## BaCaHfZrO6 (Pmmm)
MACE-MPA-0 (machine-learned potential) results
ΔE_f: -3.38 eV per atom

## AuFeTe2 (No. 164)
r²SCAN results
remark: doubtful: it includes the strain energy of another functional's geometry
ΔE_f: 0.16 eV per atom

## PdNi3 (No. 65), -1.2% biaxial strain in the (100) plane
PBEsol results
density of electronic states g(E) within roughly 0.2 eV on either side of the Fermi level: 1.624 states/eV per atom
spin polarization ratio near the Fermi energy: -78.12 %
largest local spin magnetic moment μ_spin: 0.720 Bohr magnetons
E_strain: 4.220 meV per atom
average in-plane normal stress (+ tensile, − compressive): -4.766 GPa

## hexagonal Ni2In, at 12 GPa
PBE results
relative change in volume ΔV/V_0: -7.202 %

## Li2O (Fm-3m), at 1.5 GPa
GLLB-SC results
orientationally averaged effective hole mass (harmonic average): 1.270 mₑ

## SnGe3Si2N8 (Pm), -0.8% biaxial strain in the (001) plane
PBEsol results
volume: 12.2 A^3/atom

## Ba2ZrTiO6 (No. 99), -2.4% biaxial strain in the (001) plane
PBE results
calculated smallest direct gap: 2.287 eV

## WMo2N3 (No. 164), -0.8% biaxial strain in the (0001) plane
PBEsol results
density of electronic states g(E) within roughly 0.4 eV on either side of the Fermi level: 0.458 states/eV per atom
E_strain: 3.063 meV per atom
average in-plane normal stress (+ tensile, − compressive): -5.739 GPa

## ScFe4Al4Sn4 (No. 42)
PBE results
volume: 16.9 A^3/atom

## iron distannide (No. 123)
RPBE results
volume: 21.3 A^3/atom
experimental value: FeSn2 (I4/mcm): volume = 18.92 Å³/atom (295 K, diffraction)

## ZrNbRu2Si2 (No. 6)
r²SCAN results
shortest bond length from Si to its first coordination sphere: 2.416 Å
distance from Si to its farthest first-shell neighbor: 2.782 Å

## tetrachlorostannane (No. 13), +2.4% biaxial strain in the (001) plane
r2SCAN+rVV10 results
calculated band-gap energy: 2.93 eV

## Sr2HfZrO6 (No. 123), at 20 GPa
HSE06@PBE results
calculated band-gap energy: 5.57 eV

## MoSSe (No. 187), +3.6% biaxial strain in the (0001) plane, other dimensions held
PBE+D3(BJ) results
E_strain: 34.27 meV per atom
average in-plane normal stress (+ tensile, − compressive): 7.961 GPa

## TaWCo6 (No. 187), -0.75% biaxial strain in the (11-20) plane
EAM (force field) results
E_strain: -2.986 meV per atom
average in-plane normal stress (+ tensile, − compressive): 2.074 GPa

## cubic sodium tetrathioantimonate, at 0.5 GPa
GLLB-SC results
electron effective mass: 1.01 mₑ